At the DFT-r2SCAN level, AgAl2F8Na in No. 38 shows a net moment of 0.00 μB per atom. At the DFT-HSE06 level, Th2Te3Se3 in Pm shows a computed band gap of 1.08 eV. At the DFT-PBEsol level, the (100) surface of Sc6Ti21C26 in Fm-3m shows a surface energy of 1.74 J/m². According to r2SCAN (on a learned potential's structures, which DFT didn't relax again where its forces were small, with any size correction from that potential's own relaxations), BaO13Ti6 in No. 2 has a migration barrier for interstitial H in all three directions of 0.97 eV. According to DFT-r2SCAN, the (211) surface of B2 YZn in Pm-3m has a surface energy of 1.27 J/m². According to r2SCANh, AsGe8MoSi7Sn15 in No. 1 has a volume of 27.7 Å³ per atom. According to DFT-r2SCAN, AsFeTa (110) in No. 216 (spin polarization neglected) has a work function of 4.10 eV. At the Boltzmann equation in the hybrid HSE06 level, As2Os3S4 in No. 14 (temperature: 300) shows a mean lattice thermal conductivity at 300 K by the Boltzmann equation in HSE06 of 29.74 W/(m K), a lattice thermal conductivity in its worst direction at 300 K by the Boltzmann equation in HSE06 of 27.19 W/(m K), a ratio of the best direction's lattice thermal conductivity to the worst's at 300 K by the Boltzmann equation in HSE06 of 1.16, a mean width of the phonons, as a share of their frequency, at 300 K by the Boltzmann equation in HSE06 of 0.30 % and a share of the lattice thermal conductivity that is tunnelling between modes at 300 K by the Boltzmann equation in HSE06 of 0.47 %. According to DFT-r2SCAN, low-temperature tetragonal La2NiO4 has a volume of 13.6 Å³ per atom. In experiments on it, the volume is 13.51 Å³/atom (diffraction). At the DFT-r2SCAN level, MnN8Sc3Zr4 in No. 21 shows a density of 5.94 g/cm³, an energy above competing phases of 14 meV/atom, a cohesive energy of 6.66 eV/atom and a states at Fermi level of 0.22 per eV per atom. At the r2SCAN+rVV10 level, GaNaSe2 in No. 140 shows a shear modulus of 17 GPa and a Young's modulus of 43 GPa. At the DFT-r2SCAN level, LiSbTeO6 in P-31c shows an energy of formation of -1.45 eV per atom.